DFT results

Compound & Symmetry & System & Functional & Remark & Result & measured \\
\hline
Na2HgBr3Cl & Cm & - & r2SCAN & - & formation energy -1.36 eV per atom & - \\
Ga2 S1 Se3 Zn1 & P1 & - & r2SCAN & - & cell volume per atom 23.4 Å³ per atom & - \\
CsRbK2Cl4 & P2/m & - & WC & - & conduction-band effective mass 0.43 m_0 & - \\
Hg2 Mg1 Se6 Zn3 & P3m1 & - & PBEsol & - & lowest zone-centre optic mode frequency (negative when imaginary) 18.19 cm^-1 & - \\
ZrNb2WP4 & Pmm2 & - & r2SCAN+SOC & - & formation energy -0.97 eV per atom & - \\
ordered Mg$_{0.5}$Hg$_{0.5}$Se & P-4m2 & - & WC & without LO-TO splitting & highest optical phonon frequency at Γ 278 cm^-1 & - \\
ordered AlP$_{0.5}$Sb$_{0.5}$ & P-4m2 & - & r2SCAN & - & cell volume per atom 24.7 Å³ per atom & - \\
Se & R-3 & - & r2SCAN+D3(BJ) & - & theoretical E$_{gap}$ 1.46 eV & band gap = 1.9 eV (rhombohedral (Se6 rings)) \\
Ge1 Pd1 Te1 & F-43m & - & PBEsol & - & lowest zone-centre optic mode frequency (negative when imaginary) 121.5 cm^-1; mean free path of electrons at 300 K 21.20 nm & - \\
S1 Si1 Te1 & Ima2 & - & AFQMC & - & cohesive energy of the solid 3.769 eV per atom & - \\
B4 Ca1 Nb1 & P6/mmm & - & r2SCAN & - & density of states N(E) averaged over approximately E$_{F}$ ± 0.2 eV 0.314 states/eV per atom; directionally averaged bare plasma frequency 4.528 eV; in-plane Drude plasma frequency 5.023 eV; unscreened plasma frequency along c 3.323 eV; orientationally averaged ρλ figure of merit 12.69 10⁻¹⁶ Ω m²; bulk resistivity × MFP, basal plane 10.85 10⁻¹⁶ Ω m² & - \\
cristobalite-type PNO & I2$_{1}$2$_{1}$2$_{1}$ & -1.6% uniaxial strain parallel to [100] & PBEsol & without LO-TO splitting & highest optical phonon frequency at Γ 1246 cm^-1 & - \\
Au1 Br2 Cl2 K2 & Cmmm & - & r2SCAN+D4+SOC & - & density of states N(E) averaged over approximately E$_{F}$ ± 0.2 eV 0.458 states/eV per atom & - \\
Hg2 O1 Te1 & Cm & - & PBEsol & - & density of states N(E) averaged over approximately E$_{F}$ ± 0.4 eV 0.131 states/eV per atom; highest zone-center phonon frequency of the computed cell 378.8 cm^-1 & - \\
VS & P-6m2 & on the lattice of NbS & r2SCAN & - & theoretical E$_{gap}$ 0.00 eV & - \\
Al4 Ge2 La1 Ni1 & R-3m & (0001) in-plane biaxial strain of +2% & PBEsol & without LO-TO splitting & highest optical phonon frequency at Γ 329 cm^-1 & - \\
ordered Pd$_{5}$Zn$_{0.5}$Hg$_{0.5}$ & C2/m & - & MACE-MPA-0 (machine-learned potential) & - & cell volume per atom 15.8 Å³ per atom & - \\
Au3 Cu1 & Pm-3m & (110) in-plane biaxial strain of -2% & HSE06 & - & cell volume per atom 16.1 Å³ per atom & unstrained Au3 Cu1 (Pm-3m): volume = 15.76 Å³/atom (diffraction) \\
Ga2 Mg6 N1 & Fm-3m & - & MS0 & - & density of states N(E) averaged over approximately E$_{F}$ ± 0.2 eV 0.425 states/eV per atom & - \\
H1 O3 Sc1 Sr2 & I4mm & - & HSE06+BSE & - & binding energy E$_{b}$ of the lowest-energy direct exciton 0.757 eV; E$_{X}$ (lowest bright state) 4.886 eV; refractive index at 589 nm including excitonic effects 2.133 & - \\
orthorhombic tungsten diphosphide & - & +4.5% shear, axes [010] and [100] & AM05 & - & density of states N(E) averaged over approximately E$_{F}$ ± 0.2 eV 0.179 states/eV per atom & - \\
O3 Sr1 Ta1 & Imma & - & r2SCAN+rVV10 & - & formation energy -3.19 eV per atom & - \\
Mg4 Rb1 Sb3 & P4/mmm & under 8 GPa pressure & HSE06 & - & volume change -18.95 % & - \\
NbPtAl2 & P4/mmm & - & PBEsol & - & lowest zone-centre optic mode frequency (negative when imaginary) 88.91 cm^-1 & - \\
Al3 P1 Sb2 & Imm2 & (001) in-plane biaxial strain of +1.5% & DD-r2SCANH & - & theoretical direct band gap 1.620 eV & - \\
Ga4Te3Se & Pm & - & r2SCAN+D3(BJ) & - & a-axis lattice constant 6.915 Å; lattice constant b 4.001 Å; unit cell dimension c 8.703 Å; mass density 5.294 g/cm^3; average nearest-neighbor distance ⟨d$_{NN}$⟩ 2.516 Å; angle between the a and c axes of the conventional cell 105.2 deg & - \\
Al2 In3 N1 Sb4 & Imm2 & - & r2SCAN & - & cell volume per atom 27.6 Å³ per atom & - \\
titanium(IV) sulfide (TiS$_{2}$) & P6$_{3}$mc & - & vdW-DF3-opt2 & - & density of states N(E) averaged over approximately E$_{F}$ ± 0.2 eV 0.208 states/eV per atom & - \\
AlCu & I41/amd & - & r2SCAN & - & bulk resistivity × MFP, basal plane 7.735 10⁻¹⁶ Ω m²; ρ$_{0λ}$ along c 9.191 10⁻¹⁶ Ω m² & - \\
CoPd7 & Fm-3m & - & PBEsol & - & lowest zone-centre optic mode frequency (negative when imaginary) 78.81 cm^-1 & - \\
Ca4Nb2O9 & P63/m & - & SevenNet-l3i5+D3(BJ) (machine-learned potential) & - & bulk elastic modulus 103 GPa & - \\
copper aluminum sulfide (CuAlS$_{2}$) & P-4m2 & under 9 GPa pressure & sX-LDA & - & theoretical E$_{gap}$ 2.80 eV & CuAlS2 (chalcopyrite, I-42d) at ambient pressure: band gap = 3.5 eV \\